First-principles data

DFT-PBEsol gives MgZnTe2 (space group R3m) a cell volume per atom of 31 A^3/atom.
HISS gives Sc4P3N (space group Pm-3m) a G_H of 89.24 GPa, a modulus of elasticity (Hill average) of 214.4 GPa, a highest phonon frequency at q = 0 for the cell used in the calculation of 394.2 cm^-1, a VRH Poisson's ratio of 0.202, a longitudinal acoustic velocity (polycrystalline average) of 8.243 km/s and a transverse acoustic velocity v_T in polycrystalline form of 5.040 km/s.
optB88-vdW gives TiNi2Sn (space group Fm-3m) a formation energy per atom of -0.4 eV per atom. Experiment gives it a formation enthalpy of -187 kJ/mol, or -0.485 eV/atom (298 K, direct reaction calorimetry).
PBE0 predicts that Mg2AlNO2 (space group Cmc2_1) has a calculated direct band gap of 5.050 eV.
DFT-r2SCAN gives K2AlF5 (space group P4/mmm) a formation energy per atom of -3.5 eV per atom.
GAM gives Hf2Zr4Ga3N3 (space group P1) a formation energy per atom of -0.8 eV per atom.
r2SCAN+D3(BJ) gives Al4Se3SCl4 (space group P3m1) a cell volume per atom of 25 A^3/atom.
mBEEF gives WMoO6 (space group R3m) (+2% uniaxial strain along [0001]) a strain energy per atom of 2.114 meV per atom and a uniaxial stress σ (positive in tension) of 2.679 GPa.
WC predicts that TiZnIn2 (space group P4/mmm) (in the unit cell of ScZnIn2) (remark: doubtful: differences from other cells or methods may come from unequal k-meshes, smearings or other settings) has a min. optical phonon freq. at Γ (imag. as negative) of 85.87 cm^-1.
DFT-PBEsol predicts that AlIn2Ga2As5 (space group Cm) has a compression modulus of 64 GPa.
DFT-HSE06 predicts that KScHf2O6 (space group Imm2) has an a of 5.850 Å, a unit-cell parameter b of 7.869 Å, a unit-cell parameter c of 5.535 Å, a volumetric mass density of 6.999 g/cm3 and an average distance from each atom to its closest neighbor of 2.088 Å.
GW (G0W0 from r2SCAN) predicts that GaBP2 (space group P-4m2) (4 GPa) has a calculated band-gap energy of 1.3 eV.
DD-r2SCANH+SOC predicts that Ca2AlNbO6 (space group I4/m) has a calculated band-gap energy of 5.9 eV.
optB88-vdW gives LaIrAs2 (space group R-3m) (remark: doubtful: it includes the strain energy of another functional's geometry) a formation energy per atom of -0.8 eV per atom.
HSE06+D3(BJ) predicts that AlPS3 (space group C2/m) has a cell volume per atom of 21 A^3/atom.
DFT-PBEsol gives Ba2SrO3 (space group Immm) (+3% uniaxial deformation along [010]) a cell volume per atom of 20 A^3/atom.